1. geikielite (MgTiO3) (space group R-3), -4.5% uniaxial strain along [0001]: PBEsol volume 10 Å3/atom [observed: unstrained MgTiO3 (R-3): volume = 10.25 Å³/atom (diffraction)]
2. tetragonal W3Si2 (space group P4/mbm, tetragonal): r2SCAN+SOC volume 14 Å3/atom
3. tetragonal W8Nb (space group I4/mmm, tetragonal), ε_biax = +1.5% in the (001) plane: MACE-MPA-0 (machine-learned potential) volume 17 Å3/atom
4. MoMnFeGa (space group F-43m): WC volume 12 Å3/atom
5. monoclinic YLa5Sb6 (space group C2/m, monoclinic): PBEsol volume 33 Å3/atom
6. monoclinic C6Cl2N2S4 (space group P2_1/c, monoclinic), ε_biax = +1.2% in the (001) plane: r2SCAN+D3(BJ) volume 17 Å3/atom [observed: unstrained C6Cl2N2S4 (P21/c): volume = 16.90 Å³/atom (293 K, diffraction)]
7. tetragonal PtCo3Ni3Mn (space group P4mm, tetragonal): PBEsol volume 11 Å3/atom
8. hexagonal Sn3Pd2U (space group P6/mmm, hexagonal): PET-OMat-S (machine-learned potential) (remark: not the ground state) volume 23 Å3/atom
9. tetragonal HgLiRbSe2 (space group I-4m2, tetragonal): LDA volume 25 Å3/atom
10. rhombohedral CuCo9WTi (space group R3m, rhombohedral): PBEsol volume 11 Å3/atom
11. hexagonal ZrTe2 (space group P6_3mc, hexagonal): rVV10 volume 32 Å3/atom
12. tetragonal Pt2NpGe2 (space group I4/mmm, tetragonal): HISS (remark: not the ground state; doubtful: it relaxed to a cell whose proportions differ from the given one's by over 8%) volume 19 Å3/atom
13. wurtzite-stannite ZnCu2GeS4: PET-OMAD-S (machine-learned potential) volume 18 Å3/atom
14. YGe3 (space group Cmcm): r2SCAN+SOC volume 21 Å3/atom
15. tetragonal CuPt4CoRu2 (space group P4/mmm, tetragonal): HISS (remark: doubtful) volume 15 Å3/atom
16. CrV2MoN4 (space group P3m1), P3m1 order with 9% unlike pairs: PBEsol volume 9 Å3/atom
17. RbKCu4Cl4I2 (space group Pm), +1.5% biaxial strain in the (100) plane: PET-OMat-S (machine-learned potential) volume 28 Å3/atom
18. trigonal Hg4Pb4S7Se (space group P3m1, trigonal): MACE-MPA-0 (machine-learned potential) volume 32 Å3/atom
19. tetragonal AlIr2Ta2 (space group P4/mbm, tetragonal): r2SCAN volume 17 Å3/atom
20. SnSHCl (space group R3m): r2SCAN+D3(BJ) volume 18 Å3/atom
21. rhombohedral VNiCa3O6 (space group R-3c, rhombohedral): r2SCAN volume 12 Å3/atom
22. tetragonal CuTl5O2Te (space group P4/mmm, tetragonal): OFR2 volume 27 Å3/atom
23. D022 Al3V (space group I4/mmm, tetragonal): r2SCAN-L volume 14 Å3/atom
24. Cd2Hg4Se3S3 (space group P1): HSE06 volume 28 Å3/atom
25. Au2ZnGa3 (space group P42/mcm): PET-OMAD-S (machine-learned potential) volume 18 Å3/atom
26. hexagonal Kr (space group P6_3/mmc, hexagonal), under an applied pressure of 4 GPa: HSE06+D3 volume 34 Å3/atom
27. Co4RhNiAl6 (space group Imm2), -1% uniaxial strain along [001]: PBEsol volume 12 Å3/atom
28. trigonal HfNa2F6 (space group P-31m, trigonal): PBEsol (remark: doubtful) volume 14 Å3/atom
29. tetragonal NbTa2C3 (space group I4/mmm, tetragonal): PET-OMat-S (machine-learned potential) volume 11 Å3/atom
30. cubic PbPt7 (space group Fm-3m, cubic), ε_biax = +2% in the (110) plane: SevenNet-0 (machine-learned potential) volume 17 Å3/atom
31. tetragonal Li2GeBr4 (space group I4/mmm, tetragonal): rev-vdW-DF2 volume 29 Å3/atom
32. monoclinic C2H5F6N2Bi (space group P2_1/c, monoclinic): PET-MAD-S 1.6+D3(BJ) (machine-learned potential) volume 11 Å3/atom